Calculated properties

With PBE0, we obtain for TeCl4 (space group C2/c) (remark: it relaxed far from the starting structure) a formation enthalpy of -0.63 eV/atom. Measurements on it find a formation enthalpy of -78 kcal/mol (298 K).

Calculations on LuNiC₂ (space group No. 38) with optB88-vdW yield a speed of sound for longitudinal waves of 5.72 km s⁻¹, a S-wave velocity VS of 3.29 km s⁻¹ and a TD of 477 K. When LuNiC2 (monoclinic CDW superstructure, Cm) is measured, the Debye temperature is 500 K (single crystal, calorimetric, low temperature specific heat).

Calculations on Ba₃Ho₂P₄S₁₆ (space group No. 60) (single point on the r2SCAN geometry) with G0W0 and the Bethe-Salpeter equation, for the lowest exciton, which may be dark or indirect (remark: 4f levels left out) yield a theoretical optical bandgap (Eg^opt) of 3.76 eV.

With LC-ωPBE, we obtain for Ba₃P₃O₁₀Cl (space group No. 29) (single point on the r2SCAN geometry) a theoretical band gap of 12.57 eV.

With hybrid DFT (HSE06), we obtain for c-boron arsenide a static dielectric constant ε0 of 9.0.

With DFT (PBEsol), we obtain for LiV₃O₈ (lithium trivanadate) (space group No. 11) (remark: without LO-TO splitting) a maximum zone-center phonon frequency (no LO-TO splitting) of 1038 cm⁻¹.

With revPBE+D3, we obtain for hexagonal lithium iodate an ε_inf of 3.94. In experiments on it, the electronic permittivity is 3.06 (along c, measured optical dielectric tensor).

Calculations on NbFeSb (niobium iron antimonide) (space group No. 216) with vdW-DF-cx yield an isotropic shear modulus of 85.4 GPa, a Young's modulus (isotropic average) of 221 GPa, an isotropic Poisson ratio ν of 0.296, an elastic modulus C11 of 336 GPa, an elastic modulus C12 of 103 GPa and an elastic modulus C13 of 103 GPa.

With revTPSS, we obtain for YbPO4 (space group I41/amd) a formation enthalpy of -2.81 eV/atom. Experimentally, it has a formation enthalpy of -1937 kJ/mol (powder, 298 K, oxide-melt drop solution calorimetry).

With AM05, we obtain for Mn2Mo3O8 (space group P63mc) a cell length a of 5.758 Å and a cell parameter along the c axis of 10.129 Å. Measurements on Mn2Mo3O8 (P63mc) find a = 5.795 Å (Zn2Mo3O8 type, hexagonal).

Calculations on Tl-2212 (Tl-2212) with MS2 yield an atomic volume of 14.8 Å3/atom. When Tl2Ba2CaCu2O8 (I4/mmm) is measured, the volume is 14.52 Å³/atom (diffraction).

Calculations on Ag2Nb(S2)(P2S6) (space group Pnma) with HSE06+D3 yield a theoretical band gap of 2.52 eV.